Formula & Symmetry & System & Method & Remark & Result & experimental value \\
\hline
Ba₃Y₂P₄ & #11 & - & r²SCAN & - & formation energy -1.44 eV/atom & - \\
Zr₂NiAs₂ & #194 & - & r²SCAN & - & average volume per atom 17.5 Å³ per atom & - \\
CuSc3O6 & Ia-3 & - & r²SCAN & - & magnetization M 0.00 Bohr magnetons per atom & - \\
Mn₃Ir₅ & #65 & - & r²SCAN & - & site magnetic moment (max.) 3.52 Bohr magnetons; magnetic polarization J 0.22 T; abs(P(EF)) 49 %; energetic preference for ferromagnetism over the lowest-lying alternative ordering -201 meV per magnetic atom & - \\
Na₃Os₂Sb₅ & #7 & without spin polarization & r²SCAN & - & average volume per atom 23.8 Å³ per atom & - \\
MnTaN & #129 & - & r²SCAN & - & incompressibility 207 GPa & - \\
Au₂ScRuO₆ & #7 & - & r²SCAN & - & magnetization M 0.00 Bohr magnetons per atom & - \\
Zr₃Mo₂Co₂Si₂ & #4 & - & r²SCAN & - & site magnetic moment (max.) 1.28 Bohr magnetons; magnetic polarization J 0.00 T; abs(P(EF)) 0.00 % & - \\
Th4AuAs3 & R-3m & (01-18) surface & r2SCAN+rVV10 & - & specific surface energy 1.12 J m⁻² & - \\
Ta₄Mn₅CoAl₂ & #38 & (111) surface plane & r²SCAN & - & specific surface energy 2.66 J m⁻² & - \\
LiTlRhMo2O3(PO4)3 & P21/m & - & r2SCAN+U & - & magnetization M 0.00 Bohr magnetons per atom & - \\
AgSbS₂ & #91 & - & r²SCAN & - & formation energy -0.23 eV/atom & AgSbS2 (phase not stated): formation enthalpy -103 kJ/mol (298 K, EMF) \\
sulvanite-type Cu₃TaSe₄ & - & - & HSE & - & calculated lowest direct bandgap 2.99 eV; calculated Eg (with SOC) 2.39 eV & band gap 2.36 eV (powder, optical measurement) \\
Ti₂MoAs₅ & #12 & without spin polarization & r2SCAN+rVV10 & - & average volume per atom 18.3 Å³ per atom & - \\
Ba₂ZrPoO₆ & #225 & (111) surface plane & r²SCAN & perhaps lowered by a distortion & specific surface energy 1.07 J m⁻² & - \\
Na₂HgGe & #194 & - & r2SCAN+rVV10 & - & shear modulus 23 GPa; elastic modulus 57 GPa & - \\
TiTaF7 & P21 & - & r2SCAN+U+rVV10 & - & magnetization M 0.00 Bohr magnetons per atom & - \\
NbSe & #11 & without spin polarization & r2SCAN+rVV10 & - & formation energy -0.70 eV/atom & - \\
Hg₃BeS₄ & #148 & - & r2SCAN+rVV10 & - & magnetization M 0.00 Bohr magnetons per atom & - \\
MnFeAl₂ & #119 & - & r²SCAN & - & spin-spiral energy gain over the lowest collinear state 0.0 meV per magnetic atom; turn angle per unit length of the magnetic spiral 0 ° per nm; canting angle from collinear alignment of the spin spiral's closest spins that rotate relative to each other 0.00 deg; fractional lowering of the spin-twist energy by competing exchange 95 % & - \\
HfSiF₈ & #62 & - & r2SCAN+rVV10 & - & D_calc 5.38 g/cm3; cohesive energy Ec 5.54 eV/atom & - \\
AcAs & Pm-3m & - & r2SCAN+rVV10 & - & formation energy -1.41 eV/atom & - \\
Sc₂TiO₅ & #8 & - & r²SCAN & - & formation energy -3.56 eV/atom & - \\
CuZnMnGaO₄ & #82 & - & HSEsol & - & calculated band gap 0.68 eV & - \\
Cu₂CoSe₃ & #7 & - & r2SCAN+rVV10 & - & D_calc 6.88 g/cm3; ΔE vs. competing phases 48 meV atom⁻¹; cohesive energy Ec 3.80 eV/atom; density of states at the Fermi level 0.46 per eV per atom & - \\
Ca₃ZnCoO₆ & #63 & - & r2SCAN+U & - & magnetization M 0.00 Bohr magnetons per atom & - \\
ZnZrTe₃ & #62 & - & r2SCAN+rVV10 & - & average volume per atom 29.7 Å³ per atom & - \\
behierite (TaBO₄) & - & - & HSE & - & Young's modulus calculated with HSE06 436 GPa; elastic shear modulus μ at the HSE06 level 173 GPa; bulk modulus 302 GPa & - \\
ZrMo2O7 & P21/c & - & r2SCAN+rVV10 & - & magnetization M 0.00 Bohr magnetons per atom & - \\
Sc₂BeC₂ & #139 & - & HSE & - & calculated band gap 0.00 eV & - \\
MnFeVO₅ & #62 & - & r2SCAN+U & - & site magnetic moment (max.) 3.94 Bohr magnetons; magnetic polarization J 0.00 T; energetic preference for ferromagnetism over the lowest-lying alternative ordering -110 meV per magnetic atom & - \\
NiMoO₄ & #109 & - & r2SCAN+U & - & formation energy -1.66 eV/atom & NiMoO4 (C2/m): formation enthalpy -251.3 kcal/mol (298 K) \\